DFT results

* 3C-Al2GaInN4 (thickness 10 µm, doping 1e16 cm⁻³): PBE bands corrected to HSE06 with PBE electron-phonon scattering, in energy-diffusion and device equations breakdown voltage 1660 V
* ZnPdCl4 in No. 15: r2SCAN calculated band gap 1.77 eV
* KRhAsF in No. 123: r²SCAN+rVV10 volume 20.8 Å³/atom
* L10 iron palladium in No. 123, H in an interstitial position (H_i): r2SCAN binding energy of one added H atom -0.22 eV, volume that one added H atom takes up 2.3 Å³, change of the cell's net moment with one H atom added -0.31 μB, net moment lost on adding one H atom 0.31 μB
* KTaN2 in No. 122: r²SCAN+rVV10 formation energy -1.13 eV/atom
* Sr3La5In8 in No. 221: r²SCAN+rVV10 largest atomic moment 0.20 μB, magnetisation 0.02 T, size of the spin polarisation at Fermi level 23 %, lead of parallel spins over the best other order 45.4 meV per magnetic atom
* 1T-platinum disulfide in No. 164: r²SCAN+D4 net magnetic moment 0.00 μB/atom
* Ca2NF in I41/amd: r²SCAN+rVV10 net magnetic moment 0.00 μB/atom
* LiAgO2 in P4/mbm: r2SCAN net magnetic moment 0.00 μB/atom
* high-pressure δ-vanadium(V) oxide: r²SCAN+rVV10 volume 10.1 Å³/atom; vs experiment: V2O5 (Pmmn): volume 12.91 Å³/atom (diffraction)
* Pr2Pd3Ge5 in No. 72: r2SCAN formation energy -0.78 eV/atom
* GaAs (dopant: Be, doping density: 10^19.8/cm³, growth: 900 °C at anion share 0.5): VASP (PBEsol) log10 of the holes per cm³ 19.80, log10 of the compensating charge per cm³ 14.69, supersaturation -0.573 eV
* NaMgAlF6 in No. 74, element: Na, temperature: 600, vacancies: 2: PET-MAD corrected by r²SCAN, by classical dynamics log10 of Na's tracer diffusion coefficient (or its upper limit) at 600 K with 2% of its sites empty, in dynamics under a potential corrected by DFT -5.80 cm²/s, log ionic conductivity of Na (or its upper limit) at 600 K with 2% of its sites empty -1.15 log₁₀ of S/cm, activation energy of Na's diffusion with 2% of its sites empty, in dynamics under a potential corrected by DFT 0.39 eV
* solid solution of 42 mol% ZnS in ZnSe, N-doped at a level of 10^20.47 cm⁻³, grown under hydrogen (10^0 bar, 1000 °C, anion share 0.22) and thermally annealed at 450 °C: VASP (PBEsol with hybrid band edges) (remark: hydrogen from H2 or its compound with the anion, whichever gives it the lower chemical potential) log10 of the compensating charge per cm³ 19.66, supersaturation 0.513 eV
* CrIr3 in No. 221, no spin: PBE volume 13.8 Å³/atom
* LaPdBi in No. 59, (001) facet: r²SCAN+rVV10 surface energy 0.63 J/m2